| Formula | Symmetry | Method | Cell volume per atom [Å3/atom] | lab value |
|---|---|---|---|---|
| InS | Pbca | r²SCAN+rVV10 | 24 | InS (Pnnm): volume 23.29 Å³/atom (diffraction) |